DFT results

Within BEEF-vdW, orthorhombic aluminium tungstate is found to have a bulk modulus B of 59 GPa.

In the lab, MnCO3 (R-3c) shows a bulk modulus of 108 GPa (compression equation of state). Within r2SCAN+U, rhodochrosite (MnCO3) in R-3c is found to have a bulk modulus B of 110 GPa.

Measurements on CrN (Fm-3m) find a bulk modulus of 257 GPa (powder, 300 K, synchrotron X-ray diffraction in a large-volume press). Within r2SCAN+rVV10, rock-salt CrN in Fm-3m is found to have a bulk modulus B of 274 GPa.

Experimentally, ZnSnP2 (I-42d) has a bulk modulus of 69.4 GPa (chalcopyrite, 298 K). Within HSEsol, chalcopyrite zinc tin diphosphide in No. 122 is found to have a bulk modulus B of 78 GPa.

Experiment gives InLi (Fd-3m) a bulk modulus of 47 GPa. Within HSEsol, B32 InLi is found to have a bulk modulus B of 43 GPa.

In experiments on Dy (P63/mmc), the bulk modulus is 38.4 GPa (measurement temperature between 1 and 300 K). Within PBE+D3, hcp dysprosium in No. 194 is found to have a bulk modulus B of 42 GPa.

When NbO2 (I41/a) is measured, the bulk modulus is 235.8 GPa (tetragonal, 298 K, adiabatic, Hill average from single-crystal constants, ultrasonic pulse). Within r2SCAN+rVV10, alpha-niobium(IV) oxide is found to have a bulk modulus B of 243 GPa.

cadmium monoantimonide in No. 61 was studied in LDA, where its bulk modulus B equals 53 GPa.